DFT results

GGA-PBEsol run on SrCu2SiSe4 (I222) finished: volume = 22.5 Å³/atom
r²SCAN run on Sb3Ga2P2As3 (Cm) (remark: doubtful: it relaxed to a cell whose proportions differ from the given one's by over 8%) finished: volume = 28.4 Å³/atom
vdW-DF-C09 run on Ti6IrBi (Pm-3) finished: volume = 16.6 Å³/atom
r²SCAN run on 1T-PdSe2, -2.4% [0001] uniaxial strain finished: volume = 20.2 Å³/atom [experiment: unstrained PdSe2 (Pbca): volume 21.20 Å³/atom (diffraction)]
GGA-PBEsol run on CaNiSn (P4/nmm) finished: volume = 21.8 Å³/atom
r2SCAN+rVV10 run on ordered SnS0.5Te0.5 (Amm2, No. 38) finished: volume = 28.0 Å³/atom
MS1 run on ZnNi3 (I4/mmm, No. 139) finished: volume = 10.9 Å³/atom
MACE-MPA-0 (machine-learned potential) run on CuAu2Sn4 (C2/m) finished: volume = 23.4 Å³/atom
GGA-PBEsol run on CdPd2 (C2/m, No. 12) finished: volume = 15.8 Å³/atom
HSE06 run on BaCuZnGe2 (I-4m2) finished: volume = 21.0 Å³/atom
TPSS run on ZrSrTeO6 (P312, No. 149), pressurized to 6 GPa finished: volume = 14.3 Å³/atom
PET-MAD-S 1.6 (machine-learned potential) run on CsIF2 (P63/mmc, No. 194) finished: volume = 33.2 Å³/atom
HSE06 run on TaTi2SiGe5 (C2, No. 5) finished: volume = 15.4 Å³/atom
r2SCAN+D3(BJ) run on C5H10N2O7P2 (P-1, No. 2) finished: volume = 8.9 Å³/atom [experiment: volume 9.14 Å³/atom (298 K, diffraction)]
HSE06 run on ordered TaPdGe0.5Si0.5 (Pmc21, No. 26) finished: volume = 15.3 Å³/atom
r2SCAN+SOC run on HfSn3O8 (P422) finished: volume = 11.1 Å³/atom
GGA-PBEsol run on CoFe3Si4 (R3, No. 146), (0001) plane strained biaxially by +1.2% finished: volume = 10.9 Å³/atom
MACE-MPA-0 (machine-learned potential) run on ZnSn2BeTe4 (C2/m, No. 12), (001) plane strained biaxially by -2% finished: volume = 25.9 Å³/atom
LDA run on AlCo3 (P4/mmm, No. 123) finished: volume = 10.5 Å³/atom
r²SCAN run on Zn2Hg4SeTe5 (Cm, No. 8) finished: volume = 32.1 Å³/atom
r²SCAN run on Ti2Si5C5Sn2 (R3m, No. 160) finished: volume = 14.5 Å³/atom
CHGNet 0.3.0 (machine-learned potential) run on Al4IrRh3 (P4/mmm, No. 123), (110) plane strained biaxially by +2% finished: volume = 13.9 Å³/atom
GGA-PBEsol run on Be4FeGe (F-43m) finished: volume = 8.7 Å³/atom
LDA run on SiC (P3m1, No. 156) finished: volume = 10.2 Å³/atom [experiment: SiC (R3m): volume 10.34 Å³/atom (diffraction)]
rev-vdW-DF2 run on SnTeSe (P-3m1, No. 164) finished: volume = 28.0 Å³/atom
GGA-PBEsol run on MoP2 (Cmc21, No. 36), pressurized to 9 GPa finished: volume = 13.7 Å³/atom
r2SCAN+rVV10 run on MoZrHfSe6 (P312, No. 149) finished: volume = 24.1 Å³/atom
GGA-PBEsol run on GaNi4Pt4 (I4/mmm, No. 139) finished: volume = 12.8 Å³/atom
rev-vdW-DF2 run on Ga2SSe2 (P-3m1, No. 164) finished: volume = 21.4 Å³/atom
SevenNet-l3i5 (machine-learned potential) run on Ni2Mo3Nb4 (P-3m1, No. 164), -1.5% [1-100] uniaxial strain finished: volume = 15.9 Å³/atom
rev-vdW-DF2 run on Sr2TeI2 (R-3m, No. 166) finished: volume = 41.7 Å³/atom
GGA-PBEsol run on InCa2 (Cmcm, No. 63), pressurized to 3 GPa finished: volume = 28.2 Å³/atom [experiment: InCa2 (Pnma) at ambient pressure: volume 32.53 Å³/atom (diffraction)]